DFT results

formula & space group & system & observed & theory & remark & result \\
\hline
CuAsPCl & P3m1 & - & - & GW (G0W0@PBE) & - & computed smallest direct gap 0.744 eV \\
BST50 & P4/mmm, tetragonal & - & BaSrTi2O6 (alloy, Pm-3m): smallest direct gap = 3.96 eV (film, optical transmittance) & DFT (PBE) & - & computed smallest direct gap 1.923 eV \\
CrW4 & R-3m, rhombohedral & (11-20)-plane biaxial strain: -2% & - & DFT (PBEsol) & - & density of states within about 0.2 eV of the Fermi level 0.545 states/eV per atom; energy relative to the unstrained cell 21.10 meV/atom; mean in-plane stress, positive in tension -11.70 GPa \\
zinc metasilicate & C2/m, monoclinic & uniaxial strain ∥ [010]: +2% & - & PET-MAD-S 1.6+D3(BJ) (machine-learned potential) & - & lowest optical phonon at the zone centre (negative if imaginary) 107.2 cm⁻¹ \\
Ag3Cu5O4 & Cm & -1.5% biaxial strain in the (001) plane & - & CHGNet 0.3.0+D3(BJ) (machine-learned potential) & - & volume 14 Å³ per atom \\
In5Bi & R-3m & - & - & DFT (PBEsol) & doubtful: it includes the strain energy of another functional's geometry & energy of formation 0.1 eV per atom \\
Bi2Sb2SeTe5 & Cm, monoclinic & - & - & PBE+D3(BJ) & - & energy of formation -0.2 eV per atom \\
Ni2PdPt & Cm, monoclinic & treated as non-magnetic & - & DFT (PBEsol) & - & density of states within about 0.2 eV of the Fermi level 2.367 states/eV per atom; mean Fermi velocity 1.902 10⁵ m/s \\
Al4P2AsSb & Pmm2 & +0.5% uniaxial strain along [100] & - & DFT (PBE) & - & longest distance from Al to its first shell of neighbours 2.640 Å; mean transverse strain -0.122 % \\
PtCu & P4/mmm & - & - & WC & - & computed band gap 0.0 eV \\
Mg3Zn2Se5 & Immm & - & - & PBE+D3(BJ) & doubtful & mean electron mass 0.23 electron masses \\
WSSe & P-3m1, trigonal & [11-20] axis strained by +1.5%, remaining dimensions unchanged & WSSe (P3m1): highest zone-centre phonon = 422 cm⁻¹ (film, 1 layer, 10 K, Raman) & optB88-vdW & without LO-TO splitting & top optical phonon 408 cm⁻¹ \\
Sn4PdCo & P4/mmm, tetragonal & - & - & MACE-MPA-0 (machine-learned potential) & - & volume 22 Å³ per atom \\
VAsH & P3m1, trigonal & lattice fixed to that of VAsF & - & PBE+D3(BJ) & - & density of states within about 0.2 eV of the Fermi level 0.454 states/eV per atom \\
CrNb4Si3 & I4/mcm, tetragonal & - & - & DFT (PBE) & - & net moment 0.0 μB per atom \\
Mn2Sb2O5 & P-3m1 & - & - & optB88-vdW & - & net moment 1.1 μB per atom \\